Calculated properties

Calculations on TaAlB in No. 15 with r2SCAN+SOC yield a density of states within about 0.4 eV of the Fermi energy of 0.324 states/eV per atom.
Calculations on WSi<sub>2</sub> (tungsten silicide) in No. 63 with LAK yield a density of states within about 0.4 eV of the Fermi energy of 0.311 states/eV per atom.
With r2SCAN meta-GGA, we obtain for Si substituting for Al (next to 8 Al and 4 Rh) in Rh2Al5 in P63/mmc (1 in 20) a density of states within about 0.4 eV of the Fermi energy of 0.210 states/eV per atom.
With r2SCAN meta-GGA, we obtain for Mg3Pt2PdGa3 in P31m a density of states within about 0.4 eV of the Fermi energy of 0.310 states/eV per atom.
With DFT (PBEsol), we obtain for a substitutional Te impurity at the S site in PdAsS in No. 198 (1/8 substitution) a density of states within about 0.4 eV of the Fermi energy of 0.423 states/eV per atom.
Calculations on LaAg<sub>9</sub>Zn<sub>3</sub> in No. 2 with DFT (PBEsol) yield a density of states within about 0.4 eV of the Fermi energy of 0.405 states/eV per atom.
Calculations on ScNiGa<sub>4</sub> in No. 11 with r2SCAN+rVV10+SOC yield a density of states within about 0.4 eV of the Fermi energy of 0.275 states/eV per atom.
With HSE12s, we obtain for a neutral native Sn interstitial in ordered HfSnS<sub>2.5</sub>Te<sub>1.5</sub> in No. 8 (36-atom supercell) a density of states within about 0.4 eV of the Fermi energy of 0.178 states/eV per atom.
With rev-vdW-DF2, we obtain for ordered Sc<sub>2</sub>CuGa<sub>0.5</sub>Al<sub>0.5</sub> in No. 166 a density of states within about 0.4 eV of the Fermi energy of 0.759 states/eV per atom.
With r2SCAN meta-GGA, we obtain for a neutral In vacancy in MgCuIn4 in I4/mcm (24-atom cell) a density of states within about 0.4 eV of the Fermi energy of 0.349 states/eV per atom.
Calculations on a substitutional Pt impurity at the Co site (site 5 of 5) in Fe<sub>2</sub>Co<sub>5</sub>Ni<sub>3</sub> in No. 156 (20% Pt-doped) with DFT (PBEsol) yield a density of states within about 0.4 eV of the Fermi energy of 1.380 states/eV per atom, a spin polarization near E<sub>F</sub> of -42.66 %, a net magnetic moment of the simulation cell (spin only) of 13.49 μB and a largest single-site spin moment (m<sub>max</sub>) of 2.448 μB.
Calculations on FeNi<sub>5</sub>B<sub>6</sub> in No. 38 with HSE06 hybrid DFT yield a density of states within about 0.4 eV of the Fermi energy of 0.187 states/eV per atom, a spin polarization near E<sub>F</sub> of 6.84 % and a largest single-site spin moment (m<sub>max</sub>) of 2.292 μB.
Calculations on a neutral missing Ta atom in K<sub>3</sub>ZrTa<sub>2</sub>O<sub>9</sub> in No. 164 (30-atom supercell) with r2SCAN meta-GGA yield a density of states within about 0.4 eV of the Fermi energy of 0.344 states/eV per atom.
Calculations on Hf3Co2Ge3 in Cmcm with rVV10 yield a density of states within about 0.4 eV of the Fermi energy of 0.702 states/eV per atom.
Calculations on a substitutional Pb impurity at the Hf site (site 2 of 2) in Hf<sub>3</sub>Ti<sub>4</sub>N<sub>7</sub> in No. 166 (16.7% Pb-doped) with r2SCAN meta-GGA yield a density of states within about 0.4 eV of the Fermi energy of 0.324 states/eV per atom.
Calculations on IrRh<sub>3</sub>Al<sub>12</sub> in No. 44 with SOGGA11 yield a density of states within about 0.4 eV of the Fermi energy of 0.212 states/eV per atom and an energy of mixing ΔE<sub>mix</sub> (reference states: IrAl<sub>3</sub> and RhAl<sub>3</sub>, both in space group P63/mmc) of 1.717 meV/atom.
With r2SCAN+SOC, we obtain for a substitutional Y impurity at the Sc site (site 3 of 3) in Sc<sub>5</sub>ZrRu<sub>6</sub> in No. 12 (1/10 substitution) a density of states within about 0.4 eV of the Fermi energy of 0.739 states/eV per atom.
Calculations on a substitutional Ti impurity at the Cu site in L10 AuCu (1/16 substitution) with HISS yield a density of states within about 0.4 eV of the Fermi energy of 0.241 states/eV per atom.
With HSE06 hybrid DFT, we obtain for CaPt<sub>5</sub>Sb in No. 2 a density of states within about 0.4 eV of the Fermi energy of 0.477 states/eV per atom.
Calculations on rock-salt CrN in Fm-3m with DFT (PBEsol) (remark: not the ground state) yield a density of states within about 0.4 eV of the Fermi energy of 1.028 states/eV per atom, a spin polarization near E<sub>F</sub> of 46.83 % and a largest single-site spin moment (m<sub>max</sub>) of 1.834 μB. Experiment gives it an ordered moment of 2.4 μB (for Cr, in the orthorhombic phase below the Néel point, by neutron diffraction).
Calculations on a neutral missing vanadium atom in VGe<sub>2</sub> (vanadium digermanide) in No. 139 (27-atom supercell) with DFT-LDA yield a density of states within about 0.4 eV of the Fermi energy of 0.625 states/eV per atom.
Calculations on PtB (platinum monoboride) in No. 69 with MVS yield a density of states within about 0.4 eV of the Fermi energy of 0.117 states/eV per atom.
Calculations on neutral interstitial O in Sr<sub>4</sub>Ga<sub>3</sub>Ge in No. 25 (32-atom supercell) with DFT (PBEsol) yield a density of states within about 0.4 eV of the Fermi energy of 0.619 states/eV per atom.
With HSE12, we obtain for Ta<sub>5</sub>Al<sub>3</sub> in No. 65 a density of states within about 0.4 eV of the Fermi energy of 0.373 states/eV per atom.